{"formula": "3R-calcium disilicide", "sg": "R-3m", "xc": "DFT (PBE)", "cell volume per atom [Å³ per atom]": 23, "measured": "CaSi2 (P-3m1): volume 22.25 Å³/atom (diffraction)"}